Calculated properties

Crystal  Space group  System  Method  Remark  Result  measured
Al3GaTa6  Amm2  -  DFT-r2SCAN  -  D_calc 12.34 g/cm3; formation energy with respect to competing phases 22 meV/atom; atomisation energy per atom 6.40 eV per atom; density of states at the Fermi level 0.28 per eV per atom  -
β-Ga2O3  C2/m  -  DFT-r2SCAN  -  modulus of elasticity in shear 80 GPa; Young's modulus 208 GPa  shear modulus 79.9 GPa (single crystal, resonant ultrasound spectroscopy), Young's modulus 228 GPa (β, single crystal)
MgGe4Se5  R-3m  -  DFT-HSE06  -  calculated bandgap energy 0.54 eV  -
Pt3Zr5  P63/mcm  -  DFT-r2SCAN  -  ΔH_f -0.90 eV per atom  -
Be2SiO4  I-4  temperature: 300  DFT-r2SCAN  -  lattice thermal conductivity along the most conductive direction at 300 K (BTE, r2SCAN) 85.78 W m-1 K-1; direction-averaged phonon thermal conductivity of the isotopically pure crystal at 300 K from the Boltzmann transport equation with r2SCAN 84.28 W m-1 K-1; four-phonon scattering fraction for heat-carrying modes at 300 K from the Boltzmann transport equation with r2SCAN 1.7 %; Λ_50 at 300 K (phonon BTE, r2SCAN) 98.3 nm; lattice thermal conductivity along the a axis at 300 K from the Boltzmann transport equation with r2SCAN 85.78 W m-1 K-1; lattice thermal conductivity along the b axis at 300 K (BTE, r2SCAN) 85.78 W m-1 K-1  -
low tridymite (SiO2)  Cc  (201) surface plane  DFT-r2SCAN  may be polar  specific surface energy 2.40 J m⁻²  SiO2 (amorphous): mean surface energy 0.26 J/m² (296 K, total surface energy (enthalpy), heat of solution)
ZnMgO2  R3m  temperature: 300, grain: 20  Boltzmann equation in PET-MAD, on a structure that the potential relaxed and DFT didn't  -  fractional contribution of the wave-like channel to κ_ph at T = 300 K from the BTE using a machine-learning potential (MLP) 0.83 %; four-phonon scattering fraction for heat-carrying phonons at 300 K (BTE, MLIP) 5.6 %; phonon MFP at 50% of cumulative κ_L at 300 K from the Boltzmann transport equation with an MLIP 54.7 nm; κ_lat (a axis, 300 K, MLIP-BTE) 49.79 W m-1 K-1; bb component of the lattice thermal conductivity tensor at 300 K (BTE with MLIP force constants) 49.79 W m-1 K-1; lattice thermal conductivity κ_L in the c direction at 300 K from the phonon BTE with a machine learning interatomic potential 28.71 W m-1 K-1  -
Pb2Tl2O3  I213  -  DFT-r2SCAN  -  ΔH_f -0.95 eV per atom  -
MgBe3Al4B4  P-43m  no spin  DFT-r2SCAN  -  modulus of elasticity in shear 116 GPa; Young's modulus 269 GPa  -
Ni4Mn2TaZrSb4  I-4  -  DFT-r2SCAN  -  bulk modulus K 126 GPa  -
BeS2  P-421m  -  DFT-HSE06  -  high-frequency dielectric constant 3.79; frequency of the lowest Γ-point optical mode 184 cm⁻¹; highest Γ-point phonon frequency including LO–TO splitting 643 cm⁻¹  -
TiPtO4  I41md  temperature: 300  r²SCAN+U  -  lattice thermal conductivity along the c axis at 300 K (BTE, r2SCAN+U) 21.03 W m-1 K-1  -
FeCd3Se4  Pmm2  -  DFT-r2SCAN  -  ΔH_f -0.63 eV per atom  -
TiMg2O3  P-3m1  -  DFT-r2SCAN  -  CIELAB chroma 18; CIELAB lightness 69; a* (CIE 1976 L*a*b*) -11; yellowness (b*) 14; integrated solar absorptance A_sol of an optically flat surface 63 %; luminous transmittance in daylight (200 nm film) 0.00 %  -
ZnCuAsO4  R3  temperature: 300  Boltzmann equation in r²SCAN+U  -  r2SCAN+U average phonon linewidth-to-frequency ratio at 300 K 8.1 %  -
AlMg2Y2LiB12  Pmm2  -  DFT-r2SCAN  -  volume 9.9 Å³/atom  -
Zr5Te4  I4/m  -  DFT-r2SCAN  -  bulk modulus K 72 GPa  -
Sn5AlNa  P1  temperature: 900, carriers: holes, doping: 19  DFT-r2SCAN  -  polar optical phonon scattering rate of holes in the pure crystal at 900 K 68.4 per ps; DP constant for holes 1.7 eV; ε_∞ used in AMSET 16.5  -
GdAl(BO3)2  Ibam  temperature: 300  Boltzmann equation in r²SCAN  without scattering by spins  BTE-calculated mean phonon thermal conductivity κ_ph at 300 K using the r²SCAN functional 5.42 W m-1 K-1; minimum over directions of the r2SCAN lattice thermal conductivity (LTC) at 300 K 4.31 W m-1 K-1; ratio of the largest to the smallest principal lattice thermal conductivity at 300 K calculated with r2SCAN 1.5  -
SnMgN2  P-4m2  temperature: 300  Boltzmann equation in PBEsol  -  average phonon thermal conductivity at 300 K from Boltzmann transport with the PBEsol functional 74.01 W m-1 K-1; smallest eigenvalue of κ_lat (PBEsol, phonon BTE, T = 300 K) 49.89 W m-1 K-1; κ_L,max/κ_L,min at 300 K from the PBEsol phonon BTE 1.73; average phonon linewidth-to-frequency ratio at 300 K from the Boltzmann transport equation with PBEsol 0.33 %; ratio of off-diagonal to total phonon thermal conductivity at 300 K in a PBEsol BTE calculation 0.09 %  -
MgErRbBr6  P312  -  r²SCAN+rVV10  -  bulk modulus K 11 GPa  -
CdSnAsP  I212121  -  r²SCAN+rVV10  -  volume 26.5 Å³/atom  -
InCd2AgS4  Cm  -  DFT-HSE06  -  calculated bandgap energy 1.26 eV  -
Sn3Au3PtSc4Sb  R3m  -  r²SCAN+rVV10  -  net spin moment 0.00 μB per atom  -
Nb3W  Cmme  -  DFT-r2SCAN  -  bulk modulus K 201 GPa  -
ZnSnSe3  C2221  -  r²SCAN+rVV10  -  volume 26.6 Å³/atom  -
HfTaN  P3m1  -  DFT-PBEsol  -  D_calc 14.71 g/cm3; formation energy with respect to competing phases 73 meV/atom; density of states at the Fermi level 0.21 per eV per atom  -
Bi6ZrTe5  P-3m1  -  r²SCAN, intrinsic part, bands filled at 300 K  -  r2SCAN spin Hall conductivity with spin polarization parallel to the spin current 133 ħ/e S/cm; spin Hall conductivity σ_SH from the r2SCAN meta-GGA 226 ħ/e S/cm  -
MgZn2Al3Sb3Te3  P21  -  r²SCANh  -  volume 29.7 Å³/atom  -
PdLaAs  P63/mmc  -  DFT-r2SCAN  -  volume 22.4 Å³/atom  -
V2NbO7  Pa-3  -  DFT-r2SCAN  the magnetic order is undecided  maximum local magnetic moment 0.26 Bohr magnetons; magnetization 0.06 T; modulus of the electron spin polarization P(E_F) 60 %; energy by which FM order is favored over the best competing order 4 meV per magnetic atom  -
Ir2MnSe4  P2/m  -  DFT-r2SCAN  -  D_calc 9.47 g/cm3; formation energy with respect to competing phases 187 meV/atom; atomisation energy per atom 4.29 eV per atom  -